{"formula": "orthorhombic AlB5N3Sb3", "sg": "Amm2", "xc": "r2SCAN+rVV10", "remark": "doubtful: two programs disagree under rev-vdW-DF2", "lattice constant a [Å]": 6.173}
{"formula": "monoclinic GaCoInF6", "sg": "C2", "xc": "HSE06 hybrid DFT", "remark": "doubtful: two programs disagree under PBEsol", "largest spin moment on one atom [μB]": 2.740}
{"formula": "tetragonal Pd2Ta3", "sg": "I4/mmm", "case": "(100) biaxial strain, ε∥ = +3%, ε⊥ = 0", "xc": "LAK", "calculated band gap [eV]": 0.00}
{"formula": "rhombohedral AsCl3", "sg": "R-3", "case": "6 GPa", "xc": "HSE06+D3", "lowest optical phonon at the zone centre (negative if imaginary) [cm⁻¹]": 79.29}
{"formula": "monoclinic Nb2Ca2O7", "sg": "C2/m", "case": "+1% (001) biaxial strain", "xc": "r2SCAN meta-GGA", "longest distance from O to its first shell of neighbours [Å]": 1.922, "strain normal to the (001) plane [%]": -1.237}
{"formula": "tetragonal GaMn", "sg": "I-4m2", "xc": "GGA-PBEsol", "remark": "not the ground state", "net moment [μB per atom]": 0.00}
{"formula": "orthorhombic Ga2BN3", "sg": "Imm2", "case": "7.5 GPa", "xc": "r2SCAN meta-GGA", "lowest optical phonon at the zone centre (negative if imaginary) [cm⁻¹]": 180.6}
{"formula": "tetragonal CuNa2Cl3", "sg": "I4/mmm", "xc": "HSE06 hybrid DFT", "calculated smallest direct gap [eV]": 3.866}
{"formula": "Ca2TiSnPN3", "sg": "Pm", "case": "on the lattice of Ca2ZrSnPN3", "xc": "GGA-PBEsol", "calculated band gap [eV]": 0.00}
{"formula": "WZ InAs", "experiment": "InAs (wurtzite, P63mc): band gap 0.48 eV (nanostructure, 10 K, polarized photocurrent spectroscopy)", "xc": "r2SCAN+D4", "calculated smallest direct gap [eV]": 0.187}
{"formula": "trigonal Bi2UO6", "sg": "P-3m1", "xc": "mTASK", "mean electron mass [electron masses]": 3.26}
{"formula": "YScAu2Si2", "sg": "P3m1", "xc": "rSCAN", "density of states within about 0.2 eV of the Fermi level [states/eV per atom]": 0.447}
{"formula": "rhombohedral TaS2", "sg": "R-3m", "case": "4 GPa", "experiment": "TaS2 (Fmm2) at ambient pressure: volume 35.06 Å³/atom (diffraction)", "xc": "r2SCAN+D3(BJ)", "volume [Å³ per atom]": 18.4}
{"formula": "tetragonal MgBa5", "sg": "P4/mmm", "xc": "HISS", "volume [Å³ per atom]": 60.3}
{"formula": "triclinic C16H10HgN4O2", "sg": "P-1", "case": "2 GPa", "xc": "rVV10", "mean electron mass [electron masses]": 0.76}
{"formula": "M-NbYO4", "xc": "r2SCAN meta-GGA", "remark": "doubtful", "mean electron mass [electron masses]": 1.64}